Calculated properties

Compound	Space group	System	measured	Theory	Result
HfNb2	Fd-3m	-	-	DFT (PBEsol)	lowest optical-branch frequency at the BZ center (negative for an imaginary mode) 91.63 1/cm
M'-YTaO4	P2/c, #13	+3% biaxial strain in the (100) plane, other dimensions held	unstrained YTaO4 (C2/c): optical gap = 5.0 eV (single crystal, absorption edge from Tauc plots of polarized transmittance)	DFT (LDA)	computed Eg^dir 4.266 eV
monoclinic Pb3Zr2SnO9	Pm, #6	-	-	hybrid DFT (HSE06)	computed Eg^dir 4.037 eV
high quartz (SiO2)	-	+4.5% biaxial strain in the (0001) plane, other dimensions held	SiO2 (amorphous): electron mass = 0.5 m_e (film, tunnelling effective mass, thermally grown thin oxide, Fowler-Nordheim tunnelling)	DFT (PBE)	conduction-band effective mass 0.49 m0